First-principles data

Compound & Symmetry & Functional & Result & experiment \\
\hline
CuMg3O4 & I4/mmm & HSE06 & theoretical least direct gap 1.86 eV & - \\
SnF4 & I4/mmm & HSE06 & theoretical least direct gap 5.86 eV & - \\
CdIn2SiAs4 & I-42m & HSE06 & theoretical least direct gap 0.90 eV & - \\
γ-CuI & - & HSE06 & theoretical least direct gap 2.67 eV & band gap 3.1 eV (approximate value) \\
Sr2Fe2O5 & Fmmm & r2SCAN+U & theoretical least direct gap 2.28 eV & Sr2Fe2O5 (Ima2): band gap 2.0 eV (film, optical transmission edge) \\
Zn5Se4S & R3m & HSE06 & theoretical least direct gap 2.45 eV; theoretical band gap with spin-orbit coupling 2.32 eV & ZnS0.2Se0.8 (P63mc): band gap 2.84 eV (nanostructure, UV-vis absorption edge) \\
MgBe2Te3 & Cmc21 & HSE06 & theoretical least direct gap 3.37 eV & - \\
LiAg3O2 & Ibam & HSE06 & theoretical least direct gap 1.84 eV & - \\
CdAl4As4S & I-4 & r2SCAN & theoretical least direct gap 2.10 eV & - \\
Mg2CdZnS4 & Pmn21 & HSE06 & theoretical least direct gap 3.59 eV; theoretical band gap with spin-orbit coupling 3.56 eV & - \\
AgCdAlTe3 & C2221 & HSE06 & theoretical least direct gap 1.87 eV; theoretical band gap with spin-orbit coupling 1.64 eV & - \\
LiBiF4 & I41/a & HSE06 & theoretical least direct gap 6.53 eV; theoretical band gap with spin-orbit coupling 5.41 eV & - \\
As2TeS2 & C2/m & HSE06 & theoretical least direct gap 1.55 eV & - \\
Mg2NbN3 & P21/c & HSE06 & theoretical least direct gap 2.22 eV & - \\
CdS2O3·2H2O & P21/c & HSE06 & theoretical least direct gap 4.89 eV & - \\
Ca3SiBr2 & Immm & HSE06 & theoretical least direct gap 0.76 eV & - \\
V4O7 & P-1 & HSE06 & theoretical least direct gap 2.16 eV; density 4.74 g/cm³; energy above competing phases 3 meV/atom & band gap 0.15 eV \\
Cu2HgSiS4 & Pmn21 & HSE06 & theoretical least direct gap 1.69 eV; density 5.14 g/cm³; energy above competing phases -30 meV/atom & density 5.2271 g/cm³ (orthorhombic, X-ray density) \\
Tl4Ni7(PO4)6 & Cm & r2SCAN+U & theoretical least direct gap 3.48 eV & - \\
CdInSbTe & Pmn21 & HSE06 & theoretical least direct gap 0.86 eV; theoretical band gap with spin-orbit coupling 0.64 eV & - \\
NaCuS2 & P21/c & HSE06 & theoretical least direct gap 2.16 eV & - \\
PtSnTe & P213 & HSE06 & theoretical least direct gap 0.55 eV; density 10.64 g/cm³; energy above competing phases 14 meV/atom & - \\
Ba3ZrNb2O9 & P63/mmc & HSE06 & theoretical least direct gap 1.63 eV & - \\
chalcopyrite MgGeAs2 & - & HSE06 & theoretical least direct gap 1.51 eV & - \\
LiZnN & F-43m & HSE06 & theoretical least direct gap 1.90 eV & band gap 1.91 eV (at an unstated temperature) \\
orthorhombic CaVO3 & - & HSE06 & theoretical least direct gap 2.03 eV & - \\
low cristobalite (SiO2) & - & HSE06 & theoretical least direct gap 7.51 eV & SiO2 (P42/mnm): optical gap 8.75 eV (single crystal, 290 K, optical absorption threshold) \\
LiNbO3-type LiTaO3 & - & HSE06 & theoretical least direct gap 5.46 eV; theoretical band gap with spin-orbit coupling 5.31 eV & smallest direct gap 4.9 eV (298 K), band gap 4.5 eV (UV absorption edge) \\
Cs2PdH6 & Fm-3m & r2SCANh & theoretical least direct gap 4.35 eV; density 3.46 g/cm³; energy above competing phases -9 meV/atom & - \\
NaYO2 & R-3m & r2SCAN & theoretical least direct gap 5.21 eV & - \\
KCu2VS4 & Ama2 & HSE06 & theoretical least direct gap 2.17 eV & - \\
AlSbO4 & Cmmm & HSE06 & theoretical least direct gap 3.82 eV & - \\